Computed values

HgMgSeTe (R3m); SevenNet-l3i5+D3(BJ) (machine-learned potential) (remark: without LO-TO splitting); highest zone-center phonon frequency 262 cm⁻¹
WRuIr₂O₈ (#47), (001)-plane biaxial strain: -4.5%; DFT-PBE; longest distance from Ru to its first shell of neighbours 2.005 Å; strain normal to the (001) plane 2.580 %
HfSSe (#160), +1% uniaxial strain parallel to [1-100]; PBE+D3(BJ); hole mass (harmonic mean over directions) 0.340 m_e
In3P2Sb (P3m1), +2% biaxial strain in the (0001) plane, other dimensions held; DFT (LDA); energy relative to the unstrained cell 9.530 meV/atom; mean in-plane stress, positive in tension 2.615 GPa
Pb₃HfZrTiO₉ (#156), (0001)-plane biaxial strain: +2%; DFT-PBEsol; theoretical smallest direct gap 2.666 eV
copper antimony disulphide (CuSbS₂) (#62), [100], [001] shear strain component = +3.6%; DFT-HSE06; theoretical smallest direct gap 1.776 eV [expt.: unstrained CuSbS2 (Pnma): smallest direct gap 1.45 eV (powder, diffuse reflectance)]
RuCu (Cmmm); PET-OMat-S (machine-learned potential); volume 13.3 Å³ per atom
Cd₂AlNbS₆ (#146), (11-20)-plane biaxial strain: -0.75%; DFT-PBE (remark: doubtful); hole mass (harmonic mean over directions) 0.411 m_e
V₂GeSi₃ (#5); PET-OMat-S (machine-learned potential) (remark: without LO-TO splitting); highest zone-center phonon frequency 437 cm⁻¹
FeAlN₂O₈ (#5); B3LYP; theoretical band gap 3.28 eV
Na₃ClI₂ (#164), +3% (0001) biaxial strain, out-of-plane dimension fixed; DFT (LDA); energy relative to the unstrained cell 8.130 meV/atom; mean in-plane stress, positive in tension 1.497 GPa
rock-salt zirconium mononitride (#225); DFT-PBE; volume 12.1 Å³ per atom [expt.: volume 11.99 Å³/atom (diffraction)]
BaCaTi₂O₆ (#123), (001)-plane biaxial strain: +0.5%; DFT-PBEsol (remark: without LO-TO splitting); highest zone-center phonon frequency 777 cm⁻¹
TaNbC₂ (#174); PET-OMAD-S (machine-learned potential); elastic constant C44 125.1 GPa
rock-salt lithium hydride, (111)-plane biaxial strain: -2.4%; PBE+D2; volume 6.7 Å³ per atom [expt.: unstrained LiH (Fm-3m): volume 8.16 Å³/atom (diffraction)]
InBNP (#156), P = 12 GPa; PBE+D3 (remark: without LO-TO splitting); highest zone-center phonon frequency 981 cm⁻¹
HfZrCN (#156); DFT-PBE; volume 12.4 Å³ per atom
nickel dichloride (NiCl₂), freestanding sheet; PET-OMat-S (machine-learned potential) (remark: without LO-TO splitting); highest zone-center phonon frequency 262 cm⁻¹
Ni₃Co₃Al₂ (#187); revPBE; density of states within about 0.2 eV of the Fermi level 1.142 states/eV per atom; spin polarisation near the Fermi level -74.50 %; largest spin moment on one atom 1.281 μB
CrMn₂Ni₃P₃ (#38); PET-OMat-S (machine-learned potential); shear modulus (Hill average) 78.74 GPa; Young's modulus (Hill average) 199.4 GPa
Ga₆P₂AsSb₃ (#156); DFT-PBEsol; bulk modulus 62 GPa
CeNi4Cd (F-43m), +1.5% uniaxial strain along [001], other dimensions held; DFT-PBE; lowest optical phonon at the zone centre (negative if imaginary) 101.9 cm⁻¹
4H-germanium, [1-100], [0001] shear strain component = +3.38%; GFN1-xTB (tight binding) (remark: without LO-TO splitting); highest zone-center phonon frequency 231 cm⁻¹ [expt.: unstrained Ge (diamond type, Fd-3m): highest zone-centre phonon 301 cm⁻¹ (Raman scattering)]
Mg₇ZnS₈ (#65); DFT-PBEsol; density 2.973 g/cm³; mean distance to the nearest neighbour 2.562 Å; lattice constant a 7.299 Å; lattice constant b 10.31 Å; lattice constant c 7.301 Å; mean distance from the S site to its 6 nearest neighbours 2.580 Å